DFT results

Q: What does PET-OMat-S (machine-learned potential) give for tetragonal TaMnPd6 (P4/mmm) (remark: without LO-TO splitting)?
A: The highest-frequency Γ mode without LO–TO splitting is 206 cm-1.

Task: estimate the WC result for Cu2CdGeS2Te2 (P1) (remark: doubtful: it includes the strain energy of another functional's geometry).
Answer: ΔH_f -0.17 eV/atom

Q: What does BEEF-vdW give for In5SnSb2AsTe (P1)?
A: The volume per atom is 36.6 Å³/atom.

Task: estimate the LDA result for rhombohedral Zn3InAlSe6 (R3) (remark: doubtful: it includes the strain energy of another functional's geometry).
Answer: ΔH_f -0.63 eV/atom

Task: estimate the PBEsol+DMFT result for monoclinic Sr2VO3 (C2/m).
Answer: largest paramagnetic-state d-shell local moment at long times 2.914 μ_B and maximum instantaneous local moment of a d shell 2.995 μ_B

Task: estimate the MEAM (force field) result for FePd7 (Fm-3m).
Answer: lowest optical-branch frequency at the BZ center (negative for an imaginary mode) 94.29 cm-1

Q: What does HSE06 give for orthorhombic LaPdGaSi (Cmcm)?
A: The lowest optical-branch frequency at the BZ center (negative for an imaginary mode) is 72.49 cm-1.

Q: What does evGW0@r2SCAN give for tetragonal ordered In0.2Al0.8P0.2Sb0.8 (I-4)?
A: The computed band gap is 1.79 eV.

Task: estimate the SCAN+rVV10 result for CoCuSn3 (P63mc) (remark: doubtful: it includes the strain energy of another functional's geometry).
Answer: ΔH_f 0.00 eV/atom

Q: What does PBEsol+DMFT give for tetragonal CrCu3 (I4/mmm)?
A: The largest paramagnetic-state d-shell local moment at long times is 4.142 μ_B and the maximum instantaneous local moment of a d shell is 4.254 μ_B.

Q: What does MACE-MPA-0 (machine-learned potential) give for tetragonal Sr4ZnO5 (I4)?
A: The volume per atom is 16.3 Å³/atom.

Task: estimate the rVV10 result for triclinic C11H15CuCl2N2O2 (P1) (at 4 GPa) (remark: doubtful: the cell isn't fully relaxed).
Answer: lowest optical-branch frequency at the BZ center (negative for an imaginary mode) 61.05 cm-1

Q: What does PBEsol give for trigonal CsInBiH (P3m1) (remark: without LO-TO splitting)?
A: The highest-frequency Γ mode without LO–TO splitting is 1393 cm-1.

Q: What does PBEsol give for Ti5In2N3 (R-3m)?
A: The ΔH_f is -1.37 eV/atom.

Task: estimate the r2SCAN result for triclinic Ag5Sn2 (P-1) (+0.8% biaxial strain in the (010) plane).
Answer: a 5.170 Å, b-axis length 5.094 Å, lattice constant c 5.477 Å, D_calc 9.430 g cm⁻³, mean nearest-neighbour distance 2.902 Å and shortest Ag–X distance (X in the first shell) 2.890 Å

Task: estimate the PBEsol result for monoclinic ordered FeSn1.25Si0.75 (C2).
Answer: D_calc 6.795 g cm⁻³, mean nearest-neighbour distance 2.348 Å, a 10.35 Å, b-axis length 8.652 Å, lattice constant c 6.053 Å and conventional unit cell angle β 125.6 deg

Q: What does HISS+SOC give for BiSbTe3 (R3m)?
A: The computed minimum direct band gap is 0.242 eV.

Q: What does WC give for Ti4Pd2Si3Ge (Amm2)?
A: The density of states within about 0.2 eV of the Fermi energy is 0.549 states/eV per atom.

Q: What does MACE-MPA-0 (machine-learned potential) give for CsLiSn4Cl10 (I422)?
A: The lowest optical-branch frequency at the BZ center (negative for an imaginary mode) is -165.2 cm-1.

Q: What does r2SCAN give for BaSr3O3 (Imm2) (+0.5% biaxial strain in the (001) plane)?
A: The volume per atom is 27.8 Å³/atom.

Q: What does r2SCAN give for tetragonal LiAgAlInS4 (I-4)?
A: The direction-averaged hole mass m_h (harmonic mean) is 1.577 m_e.

Task: estimate the OFR2 result for cubic chromium (Im-3m).
Answer: density of states within about 0.2 eV of the Fermi energy 0.653 states/eV per atom and ⟨v_F⟩ 5.452 10⁵ m/s

Q: What does LDA give for trigonal NbPt3Se6Te2 (P3m1)?
A: The density of states within about 0.4 eV of the Fermi energy is 0.428 states/eV per atom.

Task: estimate the PBEsol result for tetragonal Mn2AgAl3 (P4/mmm) (-4.5% uniaxial strain along [001], other dimensions held).
Answer: density of states within about 0.2 eV of the Fermi energy 0.550 states/eV per atom, spin polarisation in the vicinity of the Fermi level -41.90 %, largest local magnetic moment (spin contribution) 1.880 μ_B, MCA energy (positive for easy-axis anisotropy) 0.083 meV/atom, magnetocrystalline anisotropy energy per unit volume (positive values favor an easy axis) 1.018 MJ/m³ and orbital contribution to the magnetic moment of the most magnetic element 0.030 μ_B

Q: What does PET-OMat-S (machine-learned potential) give for omega-titanium?
A: The volume per atom is 17.1 Å³/atom.
Experimentally, Ti (P63/mmc) has a volume of 17.66 Å³/atom (diffraction).

Q: What does r2SCAN give for cubic germanium disulfide (Fd-3m)?
A: The volume per atom is 19.5 Å³/atom.
Experiment gives GeS2 (I-42d) a volume of 22.88 Å³/atom (diffraction).

Task: estimate the PBEsol result for monoclinic IrCo4 (C2/m) (-1.6% uniaxial strain along [100]).
Answer: density of states within about 0.2 eV of the Fermi energy 1.514 states/eV per atom, spin polarisation in the vicinity of the Fermi level -17.45 %, largest local magnetic moment (spin contribution) 1.477 μ_B, E(ε) − E(0) 3.636 meV/atom and axial stress under uniaxial loading (tensile positive) -6.277 GPa

Q: What does HSE06 give for orthorhombic In2AlBSb4 (Amm2) (remark: doubtful: it includes the strain energy of another functional's geometry)?
A: The ΔH_f is 0.08 eV/atom.

Q: What does MACE-MPA-0 (machine-learned potential) give for tetragonal Pt2Ag3 (I4/mmm)?
A: The lowest optical-branch frequency at the BZ center (negative for an imaginary mode) is 48.00 cm-1.

Task: estimate the r2SCAN result for CuGeF6 (R-3).
Answer: net magnetic moment μ 0.12 μ_B/atom

Q: What does PET-MAD-S 1.6 (machine-learned potential) give for tetragonal ZrAg3 (P4/nmm)?
A: The elastic stiffness c44 is 52.65 GPa, the isotropic Poisson ratio (VRH) is 0.340, the longitudinal sound velocity v_l (polycrystalline) is 3.688 km/s, the transverse sound velocity v_t of the polycrystalline aggregate is 1.816 km/s and the Debye temperature from elastic wave velocities is 227.9 K.

Task: estimate the Hartree-Fock result for Ba3CdO4 (Amm2).
Answer: computed band gap 9.05 eV